According to RPA@r2SCAN, triclinic SbAsN2O2 in P1, #1 has an enthalpy of mixing ΔH_mix from the Cc end members SbNO and AsNO of -6.622 meV per atom.
At the r2SCAN meta-GGA level, neutral Va_{Se} (site 1 of 5) in a sheet of V2Sn2S3Se5 (36-atom cell) (remark: doubtful: the cells may be in different spin or electronic states, so their differences needn't come from the stated change) shows a theoretical E_gap (HOMO-LUMO) of 0.265 eV.
At the PET-OMat-S (machine-learned potential) level, tetragonal Mg2AgInS4 in I-42m, #121 shows a C44 of 24.44 GPa and a Voigt-Reuss-Hill Poisson ratio ν_VRH of 0.353.
According to BEEF-vdW, BaSrIr2 in Pmc21 has a N(E) within ~0.4 eV of E_F of 0.605 states/eV per atom and an enthalpy of mixing ΔH_mix from the Pnma end members BaIr and SrIr of 6.796 meV per atom.
According to r2SCAN meta-GGA, Ru_{Ir} in hexagonal Sr5Ir3O12 in P-62m, #189 (1 in 6) (remark: doubtful: the cells may be in different spin or electronic states, so their differences needn't come from the stated change) has a substitution energy E_sub of -1.88 eV.
At the r2SCAN meta-GGA level, tetragonal Hf4TaN4 in I4/m, #87 shows a mean atomic volume of 12.5 Å3/atom.
According to HSE03, hexagonal Mg2FeGa3 in P63/mmc, #194 has a magnetization M of 0.37 Bohr magnetons per atom.
According to r2SCAN meta-GGA, Cu_{Au} in cubic Ca2AuAg in Fm-3m, #225 (1 in 8) has a N(E) within ~0.4 eV of E_F of 0.608 states/eV per atom.
At the HSEsol level, a two-dimensional crystal of ZrTi2Sn2Se10 shows a theoretical widest DOS gap near the Fermi level E_F of 0.916 eV and a theoretical E_gap (HOMO-LUMO) of 0.916 eV.
According to r2SCAN meta-GGA, triclinic In5AlAs4P2 in P1, #1 has a mean atomic volume of 26.5 Å3/atom.
At the HSE06 hybrid DFT level, a (110)-oriented surface of cubic TaRhCuGa in F-43m, #216 (4.3 Å film) shows a theoretical E_g of 0.00 eV.
According to rev-vdW-DF2, Br_{Te} (next to 1 Pt and 2 Sn) in monoclinic SnPtS2Te2 in Pm, #6 (1 in 8) has a theoretical E_gap (HOMO-LUMO) of 0.000 eV.
At the MGGAC level, Ta_{Hg} in cinnabar-type mercury oxide (8.33% Ta) shows a theoretical widest DOS gap near the Fermi level E_F of 1.135 eV and a theoretical E_gap (HOMO-LUMO) of 0.000 eV. In the lab, undoped HgO (Pnma) shows a band gap of 1.9 eV (powder).
According to r2SCAN+SOC, Si_{Al} (site 4 of 6) in monoclinic Ru2NiAgAl6 in C2, #5 (1 in 18) has a N(E) within ~0.4 eV of E_F of 0.262 states/eV per atom.
At the r2SCAN meta-GGA level, a (110)-oriented surface of tetragonal V4MnAl in P4/mmm, #123 (8.4 Å film) shows a workfunction of 4.75 eV.
According to r2SCAN+rVV10, neutral Va_{Al} (site 2 of 2) in orthorhombic VCu5Al2 in Pmmm, #47 (32-atom cell, from the pure elements) (remark: doubtful: it includes the strain energy of another functional's geometry) has a ΔE_f of 2.59 eV.
At the GAM level, Nb2PtSi2 in C2/m shows a N(E) within ~0.4 eV of E_F of 0.408 states/eV per atom.
At the EAM (force field) level, rhombohedral Ta3W3Mo in R3m, #160 shows a Hill shear modulus of 108.5 GPa, a Young's modulus (Voigt–Reuss–Hill average) of 284.4 GPa, a C11 of 401.6 GPa, a C12 of 178.8 GPa, a C13 of 169.3 GPa and a C33 of 411.2 GPa.
According to DFT-LDA, a (010)-oriented surface of monoclinic Zr2PtGe in P21/m, #11 (7.8 Å film) has a workfunction of 3.79 eV.
According to PET-MAD-S 1.6 (machine-learned potential), triclinic Pt5Se3S in P1, #1 has a ΔE_f of -0.38 eV atom⁻¹.
At the r2SCAN meta-GGA level, orthorhombic CoPTe in Pbca, #61 shows a theoretical E_g of 0.43 eV.
According to M06-SX, trigonal Ga4Al4TeSe3S4 in P3m1, #156 has a theoretical E_g of 2.29 eV.
According to DFT (PBEsol), cubic MgHfZn2 in Fm-3m, #225 has a mean atomic volume of 16.9 Å3/atom.
At the DFT (PBEsol) level, cubic Ba3Co4Ge4 in I-43m, #217 shows a N(E) within ~0.4 eV of E_F of 0.789 states/eV per atom.